According to HISS, cesium lithium iridium chloride (Cs2LiIrCl6) (space group P-3m1, #164) has a calculated band gap of 4.48 eV.
According to WC, MgZn2S2Te (space group Imm2, #44) (under uniaxial strain of -2.4% in the [100] direction, other dimensions fixed) has a calculated band gap of 0.91 eV.
According to LDA, CaTiTeO6 (space group P312, #149) has an average electronic part of the relative permittivity of 4.245, a direction-averaged n(0) of 2.060 and a n_e − n_o of -0.362.
At the PBEsol level, Ba2ZnAsP (space group Ima2, #46) shows a CBM effective mass of 0.39 m_e.
According to optB86b-vdW, NbNi5 intermetallic (space group Cmmm, #65) (remark: doubtful: the average over energy may be far from the value at the Fermi level itself, and can even change the other way) has an average DOS within approximately ±0.2 eV of the Fermi level of 0.850 states/eV per atom.
At the MS1 level, rubidium gold sulfide (RbAu3S2) (space group P-3m1, #164) shows a calculated band gap of 1.77 eV.
At the PBEsol+D3(BJ) level, CaCd3 (space group Pm-3m) shows a volume per atom of 22.1 Å3/atom.
At the MACE-MPA-0 (machine-learned potential) level, ordered Mg0.25Hg0.75S0.5Se0.5 (space group R3m, #160) shows a volume per atom of 22.4 Å3/atom.
According to SCAN, Ti2W3N5 (space group P-6m2) has a formation energy of -0.93 eV atom⁻¹.
At the PBEsol level, strontium barium oxide (Sr5BaO6) (space group C2/m, #12) shows a Voigt–Reuss–Hill shear modulus of 54.00 GPa, a VRH Young's modulus of 135.0 GPa, a ν (Hill average) of 0.250, a longitudinal wave velocity of the polycrystalline aggregate of 5.515 km s⁻¹ and a speed of sound (shear waves, polycrystal) of 3.184 km s⁻¹.
At the r2SCAN level, lead germanide (PbGe5) (space group Imm2, #44) shows a ρ_calc of 6.178 g cm⁻³, a mean distance to the closest neighbouring atom of 2.501 Å, a unit-cell edge length a of 4.147 Å, a cell parameter along the b axis of 12.48 Å, a unit-cell edge length c of 5.923 Å and an average Pb-site bond length (4 nearest neighbors) of 2.704 Å.
At the mBEEF level, beta-tungsten shows a volume per atom of 15.7 Å3/atom. In the lab, it shows a volume of 16.42 Å³/atom (diffraction).
According to r2SCAN, sodium lithium actinium phosphide (NaLi2AcP2) (space group P-3m1, #164) (-4.5% biaxial strain parallel to (0001)) has a calculated smallest valence-to-conduction band gap at the same k-point of 1.322 eV.
According to PET-OMat-S+D3(BJ) (machine-learned potential), ordered AlI0.5Br0.5 (space group C2/m, #12) has a volume per atom of 35.6 Å3/atom.
According to r2SCAN+SOC, hafnium tantalum tungsten carbide (HfTa2WC4) (space group Pmm2, #25) has an average DOS within approximately ±0.2 eV of the Fermi level of 0.293 states/eV per atom.
According to PBEsol, ZrPd2 intermetallic (space group Fddd, #70) has a formation energy of -0.78 eV atom⁻¹.